At the DFT (r2SCAN) level, NbOsIr2 (space group P4/mmm) shows a density of 18.69 g/cm³, a cohesive energy of 7.70 eV/atom and a states at Fermi level of 0.57 per eV per atom.
At the r2SCAN+rVV10 level, ScCrF5 (space group C2/c) shows a density of 3.23 g/cm³, an energy above competing phases of 55 meV/atom and a cohesive energy of 5.36 eV/atom.
At the DFT (r2SCAN) level, RuCrV2P4 (space group Cmce, #64) shows an energy of formation of -0.69 eV per atom.
According to GW (G0W0@r2SCAN), 6H-rubidium magnesium hydride has a theoretical band gap of 5.26 eV.
According to r2SCAN+rVV10, TcBr3 (space group R-3c) has a volume of 24.5 Å³ per atom. In experiments on TcBr3 (Pmmn), the volume is 26.39 Å³/atom (149 K, diffraction).
According to DFT (r2SCAN), AlLi2RbF6 (space group Immm, #71) has an energy of formation of -3.44 eV per atom.
According to r2SCAN+rVV10, NaPo (space group P63/mmc, #194) has a net moment of 0.00 μB per atom.
According to r2SCAN+U, Fe4SiO9PF (space group P2/m, #10) has a volume of 12.5 Å³ per atom.
At the PBEsol against the same mixture level, NiUSi (space group Pnma, #62) (compare: mixture) shows an energy in PBEsol above the mixture of its competing phases of -10 meV per atom.
At the hybrid DFT (HSE06) level, Pd2HgF6 (space group R3, #146) shows a volume of 16.0 Å³ per atom.
According to DFT (r2SCAN), BeZr4P (space group I422, #97) has an energy of formation of -0.70 eV per atom.
At the DFT (r2SCAN) level, ScMgYSe4 (space group Imma, #74) shows an electronic permittivity by r2SCAN of 6.08.